{"formula": "ordered CaTe0.75S0.25 (10-17) surface", "sg": "R3m", "xc": "r²SCAN+rVV10", "remark": "may be polar", "surface energy per unit area [J m⁻²]": 0.5}
{"formula": "CrTaO4", "sg": "I4_1md", "observed": "CrTaO4 (alloy, P42/mnm): bulk modulus 181 GPa", "xc": "r²SCAN+rVV10", "B_0 [GPa]": 240}